| Formula | Symmetry | System | Theory | Remark | Volume per atom [Å^3/atom] | measured |
|---|---|---|---|---|---|---|
| Ag8Au | I4/mmm, no. 139 | - | EAM (force field) | - | 17 | - |
| AgHf | P4/nmm, no. 129 | - | CHGNet 0.3.0 (machine-learned potential) | - | 20 | - |
| Ni4LaCaAs4 | P4/mmm, no. 123 | - | r²SCAN | - | 17 | - |
| ordered Sb2AsTe0.5S1.5 | Cm, no. 8 | +1.6% uniaxial strain parallel to [010] | r²SCAN+D3(BJ) | - | 26 | - |
| SnZnPb2Te4 | P4/mmm, no. 123 | under 0.5 GPa | SOGGA | - | 30 | - |
| ErOF | R-3m | +2% biaxial strain in the (0001) plane | PET-OMat-S (machine-learned potential) | - | 13 | - |
| V2NbSi | Ama2, no. 40 | -0.5% (100) biaxial strain | HSE06 | - | 14 | - |
| SnSc2N | P63/mmc, no. 194 | - | r²SCAN | - | 17 | - |
| ordered Ge0.5Sn0.25Si0.25O2 | Pmmm, no. 47 | - | rigid-ion Morse (force field) | - | 10 | - |
| AgSc3CdMg | I4/mmm, no. 139 | +1% (110) biaxial strain | PET-MAD-S 1.6 (machine-learned potential) | - | 22 | - |
| In2Pd | I4/mcm, no. 140 | - | HSE12s | - | 21 | - |
| AlInZn4O7 | P63/mmc, no. 194 | -1.6% uniaxial strain parallel to [1-100] | r²SCAN | - | 11 | - |
| Fe2Rh2Pd3 | R3m | - | r²SCAN | doubtful | 14 | - |
| MoTaAsP | Imm2, no. 44 | +0.75% uniaxial strain parallel to [100] | PBEsol | - | 16 | - |
| Sn6CuAu3Ni2 | P-31c, no. 163 | - | r²SCAN | - | 20 | - |
| MnNi14Sn | P4/mmm | - | MACE-MPA-0 (machine-learned potential) | - | 12 | - |
| CuFeHf3 | Fmmm, no. 69 | - | r²SCAN | doubtful | 18 | - |
| cubic perovskite NbSrO3 | Pm-3m, no. 221 | - | r²SCAN | - | 13 | NbSrO3 (Pnma): volume 13.07 Å³/atom (diffraction) |
| Pt2ZrSSe5 | P3m1, no. 156 | - | rev-vdW-DF2 | - | 22 | - |
| MoZr4N4 | I4/m, no. 87 | -0.75% (001) biaxial strain | PET-MAD-S 1.6 (machine-learned potential) | - | 13 | - |
| Sn8PtNi7 | P-3m1, no. 164 | -2.25% uniaxial strain parallel to [1-100] | HISS | - | 17 | - |
| CuCo2Ca2O5 | Amm2, no. 38 | -1% (001) biaxial strain | r²SCAN | - | 12 | - |
| BaAg2CuF8 | I-4 | at 15 GPa | PBEsol | - | 12 | - |
| CdCs2SbH | P21/m, no. 11 | - | PBEsol | - | 37 | - |